Computed values

Crystal & Symmetry & Case & experiment & Functional & Remark & Calculated VBM–CBM gap [eV] \\
\hline
orthorhombic SnCu₂Te₃ & #44 & +2% biaxial strain in the (010) plane & - & HSE12s & doubtful & 0.30 \\
rhombohedral ScBiSbInO₆ & #146 & at 2 GPa & - & AM05 & - & 2.85 \\
monoclinic barium pernitride (BaN₂) & #15 & on the lattice of RaN2 & - & HSEsol & - & 0.00 \\
cubic LiRbSeO₄ & #216 & - & - & DSH & - & 9.15 \\
fcc calcium & #225 & +3% uniaxial strain along [111] & unstrained Ca (fcc, Fm-3m): band gap = 0 eV (a metal, no gap) & HSEsol & - & 0.00 \\
tetragonal Al₄Co₅Ge & #123 & - & - & PBEsol+SOC & - & 0.00 \\
HfRhCuAl & F-43m & - & - & GGA-PBEsol & - & 0.00 \\
tetragonal PtFr₂H₂ & #139 & - & - & HSE & - & 2.01 \\
tetragonal Cu₂MgSiS₄ & #121 & +2.25% biaxial strain in the (001) plane & unstrained Cu2MgSiS4 (orthorhombic, Pmn21): band gap = 3.2 eV & HSE & - & 2.86 \\
orthorhombic Mg₃SSe₂ & #71 & -1% biaxial strain in the (001) plane & - & HSE & - & 2.82 \\
tetragonal lutetium oxyiodide (LuOI) & #129 & - & - & LDA (VWN) & - & 3.10 \\
monoclinic barium thiosilicate (Ba₂SiS₄) & #11 & - & - & HSE & - & 4.17 \\
monoclinic K₄CsF₅ & #12 & - & - & DFT-LDA & - & 5.59 \\
CdZn3Se3Te & R3m & - & - & HSE & - & 1.44 \\
rhombohedral Al₅In₂Sb₇ & #160 & - & - & r2SCAN+D4 & - & 1.18 \\
orthorhombic HfSiGe₂O₈ & #35 & - & - & r2SCAN+rVV10 & - & 3.08 \\
monoclinic ScYNa₂S₄ & #10 & - & - & RS-DDH & - & 3.30 \\
Cu2ZnSiS2Se2 & Fmm2 & -1% biaxial strain in the (001) plane & - & DD-r2SCANH & - & 2.20 \\
2H-NbSe2 & P63/mmc & +4.5% shear strain between [1-100] and [0001] & unstrained NbSe2 (P63/mmc): band gap = 0 eV (a metal, no gap) & SCAN+rVV10 & - & 0.00 \\
trigonal CdBa₂H₆ & #164 & on the lattice of Ba2MgH6 & - & HSE & - & 2.36 \\
MoNi2 & Cmcm & - & - & WC & - & 0.00 \\
MnPdNi2 & C2/m & - & - & r²SCAN & - & 0.00 \\
tetragonal HfBa₂S₂Se₂ & #139 & - & - & PBEsol0 & - & 2.01 \\
rhombohedral AlGaIn₃P₅ & #160 & - & - & PBE0+SOC & - & 2.18 \\
zinc-blende gallium nitride & #216 & at 12 GPa & GaN (zincblende, F-43m) at ambient pressure: band gap = 3.3 eV (0 K, direct) & r²SCAN & - & 2.48 \\
monoclinic cesium hydrosulfide (CsHS) & #11 & +1% biaxial strain in the (010) plane & - & GGA-PBEsol & - & 3.08 \\
half-Heusler TiPtGe & F-43m & -3% biaxial strain in the (110) plane & - & HSE & - & 1.47 \\
tetragonal Tl₂MgSiSe₄ & #121 & +2% biaxial strain in the (001) plane, other dimensions held & - & HSE & - & 1.24 \\
3C-silicon carbide & - & +4.5% biaxial strain in the (111) plane & unstrained SiC (β, sphalerite, F-43m): band gap = 2.3 eV (298 K) & HSE & - & 1.99 \\
rhombohedral SnGe₃SeTe₃ & #160 & - & - & PBE0-1/3 & - & 1.11 \\
RbNa2SbO4 & I-42m & +3% biaxial strain in the (001) plane & - & mTASK & - & 5.11 \\
La6P4TeSe & C2/m & - & - & optB86b-vdW & - & 0.00 \\